First-principles data

mBEEF run on powellite (calcium molybdenum oxide), Pd-on-Mo substitution, 1 out of 4 finished: calculated maximum gap around the Fermi energy = 1.807 eV, calculated occupied-unoccupied gap = 1.172 eV [expt.: undoped CaMoO4 (I41/a): band gap 4.76 eV (single crystal, optical absorption edge)]
DD-r2SCANH run on CsRbAgSb (P21/m), neutral Sb vacancy, 32-atom cell finished: calculated maximum gap around the Fermi energy = 0.877 eV, maximum site-projected spin moment = 0.031 μ_B
HSE06+D3(BJ) run on AlPSe3 (No. 12), Sn-on-P substitution, 1 out of 6 finished: calculated maximum gap around the Fermi energy = 0.900 eV, calculated occupied-unoccupied gap = 0.000 eV
DFT (LDA) run on Ba3Ga3Si2NbO14 (No. 150), H-on-O substitution (site 1 of 3), dopant: H, 7.14% (remark: doubtful: the cells may be in different spin or electronic states, so their differences needn't come from the stated change) finished: calculated maximum gap around the Fermi energy = 3.590 eV
RS-DDH run on HCrO2 (No. 7) finished: calculated maximum gap around the Fermi energy = 4.074 eV, calculated occupied-unoccupied gap = 4.074 eV, maximum site-projected spin moment = 2.830 μ_B [expt.: HCrO2 (phase not stated): optical gap 3.0 eV (n-type inner layer of passive film on Cr, pH 8.5 buffer, photocurrent spectroscopy)]
DFT-HSE06 run on Mg11CrSi12O36 (No. 44) finished: calculated maximum gap around the Fermi energy = 3.866 eV, calculated occupied-unoccupied gap = 3.866 eV, maximum site-projected spin moment = 3.328 μ_B
GW (G0W0@r2SCAN) run on K2FeC4O4 (No. 70) finished: calculated maximum gap around the Fermi energy = 5.847 eV, calculated occupied-unoccupied gap = 5.847 eV
DFT-HSE06 run on 3C-carborundum (No. 216), vanadium-on-Si substitution, dopant: V, 6.25% (remark: doubtful) finished: calculated maximum gap around the Fermi energy = 1.096 eV [expt.: undoped SiC (F-43m): band gap 2.3 eV]
sX-LDA run on magnesium dioxide (No. 205), Cd-on-Mg substitution, 1 out of 16 finished: calculated maximum gap around the Fermi energy = 5.874 eV, calculated occupied-unoccupied gap = 5.874 eV [expt.: MgO2 (Pa-3): optical gap 4.41 eV (nanostructure, UV-Vis absorption)]
DFT-HSE06 run on Ba3SiO (No. 74), H-on-O substitution, 1 out of 6 finished: calculated maximum gap around the Fermi energy = 0.399 eV, calculated occupied-unoccupied gap = 0.000 eV [expt.: undoped Ba3SiO (orthorhombic inverse perovskite, Pnma): band gap 0.62 eV (ceramic, 300 K, diffuse reflectance)]
DFT-HSE06 run on MgCdHgS3 (No. 156), Al-on-Hg substitution (site 2 of 2), 1 out of 6 (remark: doubtful: the k-mesh, or the interpolation on it, may be too coarse) finished: calculated maximum gap around the Fermi energy = 0.865 eV, total spin magnetic moment of the cell = 0.000 μ_B, maximum site-projected spin moment = 0.000 μ_B
HSEsol run on α-quartz germanium(IV) oxide finished: calculated maximum gap around the Fermi energy = 5.373 eV, calculated occupied-unoccupied gap = 5.373 eV [expt.: band gap 6.6 eV (hexagonal, quartz type)]
DFT-HSE06 run on potassium trichlorocadmate (No. 74), Ga-on-Cd substitution, 1 out of 6 finished: calculated maximum gap around the Fermi energy = 2.648 eV, calculated occupied-unoccupied gap = 0.000 eV
DD-RSH-CAM run on InSiTe3 (P-31m), Sn substituting for Si, 1 in 6 finished: calculated maximum gap around the Fermi energy = 1.095 eV, calculated occupied-unoccupied gap = 1.095 eV
DFT-PBEsol run on NbVO5 (No. 62), Al-on-vanadium substitution, 1 out of 4 (remark: doubtful: the cell isn't fully relaxed) finished: calculated maximum gap around the Fermi energy = 1.849 eV, calculated occupied-unoccupied gap = 0.000 eV
r2SCAN+D3(BJ) run on ordered GaTe0.375Se0.625 (No. 6) finished: calculated maximum gap around the Fermi energy = 1.012 eV, calculated occupied-unoccupied gap = 1.012 eV